First-principles data

Task: estimate the PBE result for strontium aluminum tantalate (Sr2AlTaO6) (#123) (remark: doubtful).
Answer: effective mass of electrons 0.42 m₀

Task: estimate the SevenNet-0 (machine-learned potential) result for RhCuAl2 intermetallic (#123) (remark: doubtful: it relaxed to a cell whose proportions differ from the given one's by over 8%).
Answer: shear modulus (VRH average) 34.26 GPa, Hill-averaged Young's modulus 96.09 GPa, elastic constant C11 189.1 GPa, elastic constant C12 146.3 GPa, elastic constant C13 146.4 GPa and elastic constant C33 221.4 GPa

Q: What does PBEsol give for a freestanding sheet of Fe2SeTe?
A: The average two-dimensional elastic modulus E2D is 69.39 N/m and the maximum local spin moment is 1.727 μB.

Task: estimate the PBEsol result for indium(III) arsenate (InAsO4) (#152) (ε_biax = +1.6% in the (0001) plane).
Answer: lattice strain Δd/d0 of the (0001) planes -0.630 %

Q: What does PBEsol give for Ge3Si13 (Pm)?
A: The hole effective mass (harmonic mean over directions) is 0.185 m₀.

Q: What does PET-OMat-S (machine-learned potential) give for VAl (P-6m2) (+4.5% biaxial strain in the (0001) plane, other dimensions held)?
A: The wavenumber of the lowest-lying optical phonon at the Brillouin zone centre (negative if imaginary) is 185.2 cm^-1.

Experiment gives GeTe (Fm-3m) a volume of 27.27 Å³/atom (diffraction).
Task: estimate the r2SCAN result for cubic GeTe (Fm-3m).
Answer: average volume per atom 26.6 Å³ per atom

Task: estimate the WC result for KNbS3 (R3m).
Answer: calculated band gap 0.48 eV

Q: What does optB88-vdW give for ZrTaC2 (R-3m)?
A: The N(E) within ~0.2 eV of EF is 0.285 states/eV per atom and the average Fermi velocity is 7.273 10⁵ m/s.

Q: What does PBE+D3(BJ) give for InGaSSe (R3m) (-3% uniaxial strain along [11-20])?
A: The hole effective mass (harmonic mean over directions) is 0.277 m₀, the elastic strain energy is 5.688 meV atom⁻¹ and the uniaxial stress (tension positive) is -2.406 GPa.

Task: estimate the PBEsol result for the magnesium zinc oxide MgZn3O4 (#156) (remark: without LO-TO splitting).
Answer: maximum zone-center phonon frequency (no LO-TO splitting) 583 cm^-1

Task: estimate the MACE-MPA-0 (machine-learned potential) result for CaPb3 intermetallic (#221) (fixed LaPb3 cell).
Answer: longitudinal sound velocity vl (polycrystalline) 2.460 km/s, polycrystalline transverse sound velocity 1.277 km/s and ΘD (elastic) 136.2 K

Task: estimate the PBE result for V2MnGeP (P63/mmc).
Answer: average volume per atom 13.6 Å³ per atom

Task: estimate the rSCAN result for the magnesium hafnium osmium carbide MgHfOs2C4 (#99).
Answer: N(E) within ~0.2 eV of EF 0.482 states/eV per atom

Q: What does LAK give for Sn3S4Se2 (P3m1)?
A: The hole effective mass (harmonic mean over directions) is 0.758 m₀.

Task: estimate the r2SCAN result for the potassium tantalum vanadium oxide K2TaVO6 (#123).
Answer: theoretical density 5.656 g/cm^3, mean nearest-neighbour (NN) spacing 2.079 Å, unit cell dimension a 3.919 Å, cell length c 7.763 Å and avg. NN distance at the V site (6 neighbors) 1.929 Å

Task: estimate the PBEsol result for Ni3CoGe2Si2 (#6) (+1.5% (001) biaxial strain, out-of-plane dimension fixed).
Answer: N(E) within ~0.2 eV of EF 0.296 states/eV per atom, elastic strain energy 6.911 meV atom⁻¹ and average in-plane normal stress (+ tensile, − compressive) 5.742 GPa

Task: estimate the r2SCAN result for a freestanding sheet of Ti2SSe3.
Answer: N(E) within ~0.2 eV of EF 0.201 states/eV per atom

Q: What does r2SCAN give for rock-salt lithium hydride (ε_biax = -1.2% in the (111) plane)?
A: The calculated band gap is 3.63 eV.

Experiment gives NaS (R-3m) a volume of 26.23 Å³/atom (diffraction).
Task: estimate the PET-OMat-S (machine-learned potential) result for sodium disulfide (NaS) (#221).
Answer: average volume per atom 19.7 Å³ per atom

Task: estimate the RPBE result for C14 Fe2Nb (+2% (0001) biaxial strain, out-of-plane dimension fixed).
Answer: magnetic moment 1.07 μ_B/atom

As measured, Ti (P63/mmc) has a volume of 17.66 Å³/atom (diffraction).
Q: What does EAM (force field) give for Ti (Fm-3m)?
A: The average volume per atom is 17.9 Å³ per atom.

Task: estimate the PBEsol result for AlBaBO3F2 (#190) (-0.75% [0001] uniaxial strain).
Answer: effective mass of electrons 0.45 m₀

In the lab, TlSbO3 (P6322) shows a volume of 17.40 Å³/atom (diffraction).
Task: estimate the PET-OMAD-S (machine-learned potential) result for TlSbO3 (#148).
Answer: average volume per atom 17.9 Å³ per atom